Computed values

Within MACE-MPA-0 (machine-learned potential), monoclinic HfSi4Zr in P2/c is found to have a K0 of 133 GPa. Within SevenNet-l3i5 (machine-learned potential), monoclinic B3Fe2W in C2/m is found to have a K0 of 286 GPa. Within PET-OMat-S (machine-learned potential), Ba2LaFeO6 in Fm-3m is found to have a K0 of 100 GPa. orthorhombic CoGePtSi in Pmn21 was studied in MACE-MPA-0 (machine-learned potential), where its K0 equals 163 GPa. Within DFT (PBEsol), tetragonal NNb in I41md is found to have a K0 of 339 GPa. In the lab, NNb (hexagonal epsilon, P63/mmc) shows a bulk modulus of 373 GPa (ceramic, 300 K, ultrasonic measurements). Within PET-MAD-S 1.6+D3(BJ) (machine-learned potential), BiSbSe3 in R3m is found to have a K0 of 37 GPa. Within PET-OMat-S (machine-learned potential), C2Ge5Si5 in P3m1 is found to have a K0 of 79 GPa. Within PET-OMat-S (machine-learned potential), rhombohedral CoNi3 in R-3m is found to have a K0 of 198 GPa. Within PET-OMat-S (machine-learned potential), HgS in P63mc (started as P63mc (form 1)) is found to have a K0 of 48 GPa. When HgS (P3221) is measured, the bulk modulus is 19.4 GPa (powder, high-pressure X-ray diffraction to 20 GPa). trigonal Cd4S7SeZn4 in P3m1 was studied in PET-OMat-S (machine-learned potential), where its K0 equals 57 GPa. In3Ga2AlN6 in P3m1 was studied in r2SCAN meta-GGA, where its K0 equals 163 GPa. Within r2SCAN meta-GGA, tetragonal TaTe4 in P4/mcc is found to have a K0 of 38 GPa. rock-salt NTa was studied in DFT (PBE), where its K0 equals 331 GPa. Measurements on NTa (phase not stated) find a bulk modulus of 288 GPa. W3NbO8 in P2/m was studied in PET-OMAD-S (machine-learned potential), where its K0 equals 274 GPa. Within EAM (force field), orthorhombic Al7PtTi4 in Pmmm is found to have a K0 of 71 GPa. Within PET-OMat-S (machine-learned potential), orthorhombic HgSeTeZn in Pmm2 is found to have a K0 of 42 GPa.